Simulation summary

Crystal & Space group & Theory & Result & observed \\
\hline
monoclinic CrB$_2$O$_3$F$_2$ & C2/m & HSE06 & calculated direct gap E$_g$^dir 3.29 eV & - \\
orthorhombic KAsO$_3$ (potassium metaarsenate) & P2$_1$2$_1$2$_1$ & r2SCAN & atomic volume 17.6 Å³ per atom & KAsO3 (P21/c): volume = 17.18 Å³/atom (100 K, diffraction) \\